Simulation summary

carbon disulphide [Pa-3, No. 205], at 2 GPa
functional: rVV10
relative enthalpy ΔH vs. the P42/mnm polymorph: -9.49 meV/atom

Zr₂Nb₄TaMoGe₄ [I4mm, No. 107]
functional: AM05
theoretical energy band gap: 0.00 eV

TiCu₆Al [Pmm2, No. 25]
functional: r²SCAN-L
ΔH_f: -0.10 eV/atom

NbPdAg [I4mm, No. 107]
functional: r2SCAN
mean atomic volume: 16.6 Å³ per atom

LaLi₃Al₂ [P6/mmm, No. 191], +1% uniaxial strain along [11-20], other dimensions held
functional: SOGGA
E(ε) − E(0): 0.123 meV/atom
σ (uniaxial, tension positive): 0.285 GPa

Ta₅WMo₄ [P4/mmm, No. 123]
functional: EAM (force field)
mean atomic volume: 16.7 Å³ per atom

RbUO₃Cl [P2₁/m, No. 11], +3% uniaxial strain along [100], other dimensions held
functional: r2SCAN
E(ε) − E(0): 2.770 meV/atom
σ (uniaxial, tension positive): 1.345 GPa

RuNiCu [Imm2], at 2.5 GPa
functional: PBEsol
theoretical energy band gap: 0.00 eV

Ag₂Zn₂AlGaTe₆ [P1, No. 1]
functional: r²SCAN+D4
ΔH_f: -0.41 eV/atom

Y₂OsPt₃Si₄ [P-4m2, No. 115], -2.4% biaxial strain in the (001) plane
functional: PET-OMat-S (machine-learned potential)
mean atomic volume: 16.8 Å³ per atom

TaZr₃Co₄ [Pmmm, No. 47]
functional: LDA
DOS within ~0.2 eV of E_F: 1.150 states/eV per atom
maximum local spin moment: 0.001 Bohr magnetons

NiAuCuIn [P4₂22, No. 93]
functional: r2SCAN
mean atomic volume: 14.8 Å³ per atom

BaYLiTe3 [P21/m]
functional: AM05
remark: doubtful
directionally averaged hole effective mass (harmonic mean): 0.623 mₑ

Ge₃Pb₅ [Fmm2, No. 42]
functional: LDA
remark: doubtful: it includes the strain energy of another functional's geometry
ΔH_f: 0.29 eV/atom

Nb₄FeCu₃ [P4/mmm, No. 123]
functional: r2SCAN
bulk modulus B_0: 180 GPa

Ag₄Ni₅ [I4/mmm, No. 139]
functional: PBEsol
mean atomic volume: 13.2 Å³ per atom

AuSb₃O₆ [P2/m, No. 10]
functional: PBEsol
bulk modulus B_0: 81 GPa

ZrScZn₄ [P6₃mc, No. 186]
functional: HSE06
DOS within ~0.4 eV of E_F: 0.728 states/eV per atom

Cu4InAl [C2/m]
functional: PBEsol+D3(BJ)
DOS within ~0.2 eV of E_F: 0.220 states/eV per atom

Sr2Au6Sn [C2/m]
functional: r2SCAN
crystal density: 11.73 g/cm³
mean nearest-neighbour (NN) spacing: 2.888 angstrom
lattice parameter a: 10.92 angstrom
length of lattice vector b: 6.443 angstrom
angle β between the conventional lattice vectors a and c: 105.4 °
d_avg (Au site to first-shell neighbours): 2.969 angstrom

Fe3Ge [Pm-3m], +3% biaxial strain in the (001) plane
functional: MACE-MPA-0 (machine-learned potential)
mean atomic volume: 12.3 Å³ per atom
observed: unstrained Fe3Ge (P63/mmc): volume 12.21 Å³/atom (diffraction)

Cu₄Cd₂SnSiS₂Se₆ [Cm, No. 8], +2% uniaxial strain along [001]
functional: HSE06
mean atomic volume: 23.1 Å³ per atom

strontium peroxide [Pnma, No. 62], +1% biaxial strain in the (010) plane
functional: PBEsol
remark: doubtful
directionally averaged hole effective mass (harmonic mean): 1.557 mₑ

C₄H₁₂Br₆O₄Ta₂ [P-1, No. 2], at 1 GPa
functional: HSE06+D3(BJ)
remark: doubtful
directionally averaged hole effective mass (harmonic mean): 4.252 mₑ